DFT results

Q: What does r2SCAN+rVV10 give for Sb2TeS2(0001) surface [R3m]?
A: The surface energy γ is 0.2 J/m².

Task: estimate the HSE06, as a correction to r2SCAN+rVV10 result for α-SnSe(100) surface [Pnma] (against: water).
Answer: HSE06 ionization potential 4.69 eV and depth of the HSE06 conduction band minimum below the vacuum level 3.65 eV
Measurements on it find an ionisation energy of 4.92 eV (orthorhombic (GeS-type, Pnma), (100) face, XPS secondary cut-off) and an electron affinity of 4.03 eV (orthorhombic (GeS-type, Pnma), (100) face, photoemission plus optical absorption).

Q: What does the study of a defect (r2SCAN+rVV10, along one configuration coordinate) give for B(C) in CoBiC3O3 [I41/amd]?
A: The defect luminescence FWHM at 300 K is 0.41 eV and the Huang-Rhys factor of the defect is 3.3.

Q: What does HSE06 give for Ag2BaO2 [I41/amd]?
A: The theoretical E_gap is 3.1 eV.

Q: What does r2SCAN+rVV10 give for K3Cu3P2 [R-3m]?
A: The bulk modulus B_0 is 33 GPa.

Q: What does r2SCAN+rVV10 give for the (112) surface of PbPo2 [I4/mcm]?
A: The work function Φ is 4.2 eV.

Task: estimate the r2SCAN+rVV10 result for Sn2BeMgAs4 [I-42m].
Answer: density 4.84 g/cm^3, energy relative to competing phases 15 meV/atom and cohesive energy per atom 3.42 eV per atom

Task: estimate the r2SCAN result for V8Co [I4/mmm].
Answer: net magnetic moment μ 0.1 Bohr magnetons per atom

Task: estimate the r2SCAN result for Y3GaO [Pnma].
Answer: largest site-resolved magnetic moment 0.20 μ_B, saturation magnetic polarisation J_s 0.22 T and Fermi-level spin polarization magnitude 66 %

Task: estimate the r2SCAN+rVV10 result for InDy2Te [R-3m].
Answer: heat of formation -1.0 eV per atom

Task: estimate the DD-RSH-CAM with spin-orbit coupling result for InBF4 [Pnma].
Answer: theoretical lowest direct band-to-band transition energy minus band gap in DD-RSH-CAM 0.02 eV

Task: estimate the r2SCAN result for Mo2Cu3O10 [P21/c].
Answer: bulk modulus B_0 36 GPa

Q: What does r2SCAN give for TiHf2N3 [P-3m1]?
A: The density is 11.31 g/cm^3, the energy relative to competing phases is 43 meV/atom, the cohesive energy per atom is 7.22 eV per atom and the density of states at the Fermi energy is 0.33 per eV per atom.

Q: What does r2SCAN give for C40 NbSi2(11-22) surface [P6422]?
A: The surface energy γ is 2.2 J/m².

Task: estimate the r2SCAN result for Al2GaAg(10-14) surface [R-3m].
Answer: work function Φ 4.2 eV

Q: What does r2SCAN+rVV10 give for Hg7RuAs8P8 [P1]?
A: The volume per atom is 24 Å3/atom.

Q: What does r2SCAN+U give for RhCr7Nd8O24 [P-1]?
A: The bulk modulus B_0 is 194 GPa.

Task: estimate the HSE06 result for GaSiO3 [P21].
Answer: theoretical minimum direct energy gap 3.89 eV

Q: What does r2SCAN give for WB26N27 [Cm]?
A: The heat of formation is -1.2 eV per atom.

Task: estimate the r2SCAN result for NiYGe3 [Cmmm].
Answer: average formation energy E_f for a vacancy set 1.32 eV

Q: What does r2SCAN give for HfTe5 [Cmcm]?
A: The bulk modulus B_0 is 18 GPa.

Task: estimate the r2SCAN result for Pd3Ta2Se8 [Pbam].
Answer: density 7.12 g/cm^3, energy relative to competing phases -47 meV/atom and cohesive energy per atom 4.44 eV per atom

Task: estimate the r2SCAN result for W3Mo [Fm-3m].
Answer: average formation energy E_f for a vacancy set 3.41 eV

Task: estimate the r2SCAN result for NbTi2C3 [Pnma].
Answer: density 5.90 g/cm^3, energy relative to competing phases -2 meV/atom, cohesive energy per atom 7.34 eV per atom and density of states at the Fermi energy 0.25 per eV per atom